TlCuO (I4̄, tetragonal); r2SCAN+rVV10; volume 18 Å³ per atom
YMn2Si2 (I4/mmm); r2SCAN meta-GGA; density 5.36 g/cm³; cohesive energy 4.61 eV/atom; states at Fermi level 0.377 per eV per atom [experiment: density = 5.18 g/cm³ (ThCr2Si2 type, powder, 293 K, from lattice constants, neutron diffraction)]
AgFeS₂ (silver iron disulfide) (Pmc2₁, orthorhombic); r2SCAN+rVV10; volume 20 Å³ per atom [experiment: AgFeS2 (I-42d): volume = 20.62 Å³/atom (diffraction)]
CaCuGa (Pnma); r2SCAN meta-GGA; net moment 0.0 μB per atom